Calculated properties

| Formula | Symmetry | System | Theory | Remark | Result | experiment |
|---|---|---|---|---|---|---|
| bare Ru(0001) | - | N atom (bonded to 3 Ru of the surface) of adsorbed atomic N, coverage 0.99 per nm² | r2SCAN ΔSCF on r2SCAN+rVV10 geometries | not checked against measurements | N 1s binding energy shift relative to N bonded to 3 H in gas-phase NH$_3$, with the work function of the adsorbate-free surface added -3.48 eV; initial-state N 1s binding energy shift (vs. N bound to 3 H in gaseous NH$_3$, work function of the adsorbate-free surface added) 2.37 eV; final-state (FS) term of the N 1s CLS (ref. N bound to 3 H in NH$_3$ gas, adsorbate-free surface WF added) -5.85 eV | - |
| Si$_{0.5}$Ge$_{0.5}$(100)-(2×1):H surface (initially one H per dimer atom) with HCl added at a coverage of 2.4 nm⁻² | - | recoil ejection of SiCl3 from the surface, single 3.928 eV recoil event, entire SiCl$_3$ fragment knocked perpendicularly away from the surface, initially held by 1 Si–Ge bond with its Si atom 1.08 Å lower than the highest atom, lateral cell area 1.22 nm², 0 K | r2SCAN molecular dynamics | - | normal translational energy of SiCl$_3$ at t = 22.79 fs 3.30 eV; normal translational energy of SiCl$_3$ at t = 46.99 fs 2.39 eV; normal translational energy of SiCl$_3$ at t = 77.79 fs 1.46 eV; normal translational energy of SiCl$_3$ at t = 119.59 fs 0.65 eV; normal translational energy of SiCl$_3$ at t = 185.59 fs 0.24 eV | - |
| thermal ALD of Mo3Si on Si-terminated Mo3Si(110) from MoOCl4, then SiH2I2 | - | doses: 10 Pa for 2 s then 100 Pa for 10 s, with 5 s purges | a mean-field microkinetic model on r2SCAN+rVV10//rev-vdW-DF2 (worse than guessing on published processes) | this model missed its lab check; some by-products' volatility is assumed; saturation is unsure, as dense layers rebuild the surface; self-limited growth, off the film's composition; the amount may depend on the film's assumed reach | net Mo gain per ALD cycle at a substrate temperature of 400 °C 0.52 atoms/nm²; net Si gain per ALD cycle at a substrate temperature of 400 °C 1.0 atoms/nm² | - |
| amorphous WO3 with 4.1 OH per nm² (a model of tungsten's native oxide) | - | inhibitor layer of aniline (bound by aniline + OH* → C6H6N* + H2O), 1.46 nm² cell | optB88-vdW//r2SCAN+rVV10 | r2SCAN+rVV10 missed its lab check on layers' densities and losses; one patch of a glass that a learned potential made; this layer may not form | saturated surface coverage, with filling stopped when sites run out or the energy gain per further molecule is more than 0.5 eV below that of the first 2.7 molecules per nm² | - |
| PF$_3$* on the Si-terminated RhSi(011) surface (MnP structure type, axes b < a < c) | - | - | rev-vdW-DF2 | this method missed its lab check on binding energies | free energy of adsorption with harmonic vibrational contributions at 200 °C and 10 Pa 0.09 eV; free energy of adsorption with harmonic vibrational contributions at 300 °C and 10 Pa 0.34 eV; free energy of adsorption with harmonic vibrational contributions at 400 °C and 10 Pa 0.58 eV | - |
| polar orthorhombic (Pca21) HfO2 with Bi on 12.5% of the cation sites and compensating vacancies on 3.12% of the O sites | - | stress-free, one quasi-random Hf28Bi4O62 cell, uniform polarization reversal through the tetragonal structure | r2SCAN+rVV10 | - | mean anion displacement relative to the cations 0.477 Å; average effective charge carried by an anion during switching -1.89 e | - |
| reaction intermediate for Si–O bond cleavage by H$_2$F$_3$⁻ in the SiO$_2$ cluster model Si(OH)$_3$-OSi(OH)$_3$ in aqueous solution | - | 3 further explicit waters, etchant at 1 mol/L, associative path; at this point: adduct | ωB97M-V/SMD//B3LYP-D4 | - | Wiberg bond index (WBI) for the Si-O bond to the departing group 0.53; net atomic charge of the silicon centre from intrinsic atomic orbitals 1.91 e; leaving-oxygen IAO charge -1.02 e; Wiberg bond order (WBO) of the new silicon–fluorine bond 0.48 | - |
| hydroxylated monoclinic HfO2(-111), with 2.3 terminal OH and 2.3 bridging OH per nm² | - | surface O atom (bonded to H and Hf, and to Hf of the adsorbate; donating an H bond to Br; 0.1 Å above the adsorbate-free surface's top heavy atom) beside reacted HfBr4 (split into Br3Hf (on Hf and O) and Br (on Hf)), coverage 0.76 per nm² | PBEsol ΔSCF on r2SCAN+rVV10 geometries | its lab check passed, but had no case like this; other products may be lower | binding energy E$_b$ of the oxygen 1s level with respect to the vacuum level of the surface without adsorbates (calibrated to one measured line) 536.68 eV; O 1s CLS relative to the substrate component 1.33 eV | - |
| OH-terminated amorphous Al$_2$O$_3$ (7.2 OH nm⁻²) | - | reaction O-H* + Mo(NtBu)2(NMe2)2 → O-Mo(NtBu)2(NMe2)* + HNMe2 (Mo(NtBu)2(NMe2)2 = bis(tert-butylimido)bis(dimethylamido)molybdenum) at a full inhibitor layer of ethanol (bound by EtOH + OH* → C2H5O* + H2O; 5.4 per nm²), less one molecule per cell,, surface cell area 1.11 nm² | rev-vdW-DF2//r2SCAN+rVV10 | not checked against measurements; one patch of a glass that a learned potential made; the slab has a lower form; the top may be a constrained point on the way into the layer | TS energy relative to separated reactants 1.38 eV; ΔE$_{TS}$, inhibited minus uninhibited surface, each at its best site 2.27 eV | - |
| ZrNiSi | Pnma | b is the shortest and c the longest lattice vector | r²SCAN | - | a 6.467 Å; length of lattice vector b 3.800 Å; c 7.250 Å | a = 6.47, b = 3.815, c = 7.263 Å (quoted from experiment, on the paper's own axes) |
| an O vacancy near the interface of SiO2 on 4H-SiC(11-20) | - | 3.9 Å into the amorphous SiO2 from interface 1, at a site bonded to 2 Si | HSE | one site in one model | net spin moment, q = +2 0.00 μB; d(Si–Si), shortest across the vacancy in the +2 charge state 4.21 Å | - |
| TiN(111) terminated by a full O overlayer where the next N plane would sit, with one H per three O | - | reaction O-H* + MoCp2H2 → O-MoH2(C5H5)* + CpH (MoCp2H2 = bis(cyclopentadienyl)dihydridomolybdenum), 0.93 nm² periodic slab, gas held at 10 Pa | transition-state theory on r2SCAN+rVV10 | this method missed its lab check on sticking probabilities; a higher saddle may lie on the way; a lower path may exist; with estimated vibrations | log10(A / s⁻¹) for the reaction from the adsorbed state at 250 °C 12.7; log10(k/s⁻¹) from the adsorbed state at 250 °C -11.3 | - |
| aqueous-phase Si–C scission by F⁻ in the Si(CH$_2$SiH$_3$)$_2$F-CH$_2$SiH$_3$ cluster model of SiC or SiCO | - | 3 additional explicit water molecules, 1 M etchant, associative mechanism | r2SCAN-D4/SMD//B3LYP-D4 | this method missed its lab check | complexation free energy at 25 °C (reactant complex minus separated reactants) 31.2 kJ/mol; ΔG of TS1 for Si-F bond formation at 25 °C with respect to the separate reactants 38.7 kJ/mol; relative Gibbs energy of the intermediate adduct (25 °C, separated reactants taken as zero) 36.2 kJ/mol; Gibbs free energy of TS2 (Si–C bond cleavage with 2 H transfers) relative to the separated reactants at 25 °C 150.6 kJ/mol; G$_{rel}$ of the product complex (25 °C, reference: infinitely separated reactants) -54.6 kJ/mol | - |
| elementary step cyclo[C(CHCH$_3$)CHCHCHCHCH]* + O* -> cyclo[C(CHCH$_2$)CHCHCHCHCH]* + OH* on the Mo(110) surface | - | - | r2SCAN+rVV10//rev-vdW-DF2 | not checked against measurements | energy of reaction with all species adsorbed separately 0.41 eV | - |
| gas-phase dipolar dissociation (CF$_3$)$_2$CHOH + e⁻ → CF$_3$CHCF$_3$⁺ (rearranged) + OH⁻ + e⁻ | - | parent molecule: hexafluoroisopropanol | r2SCAN-D4//ωB97X-D3(BJ) | not checked against measurements | minimum energy thermochemically required for the reaction at 0 K 11.56 eV | - |
| 2H-MoSe$_2$ (space group P63/mmc) with As replacing 1% of the Se atoms (3.2×10²⁰ cm⁻³) | - | bulk layered structure, periodically repeated neutral impurities, r2SCAN+rVV10 lattice of the pure host, spin-orbit coupling not included | LAK on r2SCAN+rVV10 geometries | the same calculation in HSE06 missed its lab check | c-axis optical effective mass of the pure host with the Fermi level rigidly shifted to give the same hole density 1.14 m₀; rigid-band in-plane (⊥ c) optical effective mass of the undoped host at the same hole density 0.869 m₀ | - |